Simulation summary

1. Ga2PN (space group P-4m2): LDA volume per atom 15 Å³ per atom
2. GeSiO4 (space group Cmmm): PBEsol volume per atom 9 Å³ per atom
3. Ti3MoCo8 (space group P-4m2): PBEsol volume per atom 12 Å³ per atom
4. L11 NiCu (space group R-3m): EAM (force field) volume per atom 11 Å³ per atom
5. Bi2Te3 (space group R-3m): PBE+D3(BJ) volume per atom 33 Å³ per atom [lab value: volume = 33.87 Å³/atom (diffraction)]
6. BaCaHf2O6 (space group I-42m): r2SCAN+D3(BJ)-ATM volume per atom 14 Å³ per atom
7. TaGeSi (space group Cm): r²SCAN volume per atom 15 Å³ per atom
8. Ti2GeO6 (space group C222): rigid-ion Morse (force field) volume per atom 18 Å³ per atom